Computed values

rock-salt TlBr in Fm-3m / r2SCAN / mass per unit volume 6.322 g/cm3 / average nearest-neighbor distance ⟨dNN⟩ 3.342 Å / length of lattice vector a 6.684 Å / mean bond length between the Br site and its 6 nearest neighbours 3.342 Å [expt.: TlBr (Fm-3m): a = 6.56 Å (film); TlBr (Pm-3m): density = 7.54 g/cm³ (single crystal, 240 K)]
Hf5TiSn2 in I4/mmm / r2SCAN / mass per unit volume 11.66 g/cm3 / average nearest-neighbor distance ⟨dNN⟩ 3.095 Å / length of lattice vector a 6.192 Å / unit cell dimension c 8.750 Å / average bond length from Hf to its 12 closest atoms 3.095 Å
Na2In3Br5 in C2/m / r2SCAN / mass per unit volume 4.084 g/cm3 / average nearest-neighbor distance ⟨dNN⟩ 3.034 Å / length of lattice vector a 14.60 Å / lattice parameter b 4.442 Å / unit cell dimension c 11.50 Å / conventional-cell β 120.5 deg
Au2GeSTe2 in P3m1 / r2SCAN / mass per unit volume 9.334 g/cm3 / average nearest-neighbor distance ⟨dNN⟩ 2.785 Å / length of lattice vector a 3.998 Å / unit cell dimension c 9.687 Å / mean bond length between the Au site and its 6 nearest neighbours 2.829 Å
CsZnSbBr5Cl in P1 / r2SCAN / mass per unit volume 3.657 g/cm3 / average nearest-neighbor distance ⟨dNN⟩ 2.690 Å / length of lattice vector a 6.905 Å / lattice parameter b 6.946 Å / unit cell dimension c 8.141 Å / average bond length from Cl to its 2 closest atoms 2.568 Å
FrPtF6 in R-3m, +1% biaxial strain in the (0001) plane / r2SCAN / mass per unit volume 5.747 g/cm3 / average nearest-neighbor distance ⟨dNN⟩ 2.073 Å / minimum distance from F to its nearest neighbors 1.900 Å / d_max from F to its first coordination shell 1.900 Å
InAl3SbAs3 in P3m1 / r2SCAN / mass per unit volume 4.358 g/cm3 / average nearest-neighbor distance ⟨dNN⟩ 2.514 Å / length of lattice vector a 4.166 Å / unit cell dimension c 13.75 Å / mean bond length between the In site and its 4 nearest neighbours 2.611 Å
BaZrN2 in P4/nmm / r2SCAN / mass per unit volume 5.832 g/cm3 / average nearest-neighbor distance ⟨dNN⟩ 2.236 Å / length of lattice vector a 4.170 Å / unit cell dimension c 8.402 Å / mean bond length between the Zr site and its 5 nearest neighbours 2.167 Å [expt.: a = 4.161, c = 8.392 Å (powder, diffraction)]
In2Ga5P7 in R3m / r2SCAN / mass per unit volume 4.329 g/cm3 / average nearest-neighbor distance ⟨dNN⟩ 2.390 Å / length of lattice vector a 3.943 Å / unit cell dimension c 67.94 Å / mean bond length between the P site and its 4 nearest neighbours 2.420 Å
VMnSi2 in F-43m / r2SCAN (remark: doubtful) / mass per unit volume 5.378 g/cm3 / average nearest-neighbor distance ⟨dNN⟩ 2.533 Å / length of lattice vector a 5.850 Å / mean bond length between the Si site and its 8 nearest neighbours 2.533 Å
Ba2LaAu in P4/mmm / r2SCAN / mass per unit volume 6.199 g/cm3 / average nearest-neighbor distance ⟨dNN⟩ 3.539 Å / length of lattice vector a 3.954 Å / unit cell dimension c 10.46 Å / mean bond length between the La site and its 12 nearest neighbours 4.198 Å
TaCo3 in Pmmn / r2SCAN / mass per unit volume 12.14 g/cm3 / average nearest-neighbor distance ⟨dNN⟩ 2.446 Å / length of lattice vector a 4.200 Å / lattice parameter b 4.979 Å / unit cell dimension c 4.678 Å / mean bond length between the Co site and its 12 nearest neighbours 2.586 Å [expt.: TaCo3 (α, Cu3Au type, Pm-3m): density = 12.25 g/cm³ (X-ray density, metastable phase, X-ray diffraction)]
K2Li2ZrSe4 in C2/m / HSE06 / mass per unit volume 3.759 g/cm3 / average nearest-neighbor distance ⟨dNN⟩ 2.694 Å / length of lattice vector a 15.00 Å / lattice parameter b 4.049 Å / unit cell dimension c 7.735 Å / conventional-cell β 110.2 deg
Al5GaSn in P4/mmm / r2SCAN / mass per unit volume 4.054 g/cm3 / average nearest-neighbor distance ⟨dNN⟩ 2.735 Å / length of lattice vector a 4.076 Å / unit cell dimension c 7.972 Å / mean first-shell distance at the Al site 2.996 Å
GaAsO4 in I41/amd / r2SCAN / mass per unit volume 5.579 g/cm3 / average nearest-neighbor distance ⟨dNN⟩ 1.733 Å / length of lattice vector a 6.313 Å / unit cell dimension c 6.233 Å / mean bond length between the Ga site and its 8 nearest neighbours 2.145 Å [expt.: GaAsO4 (hexagonal, P3121): density = 4.2 g/cm³]
Ta2WNbP4 in P-6m2 / r2SCAN / mass per unit volume 10.23 g/cm3 / average nearest-neighbor distance ⟨dNN⟩ 2.507 Å / length of lattice vector a 3.301 Å / unit cell dimension c 13.12 Å / mean bond length between the Nb site and its 6 nearest neighbours 2.535 Å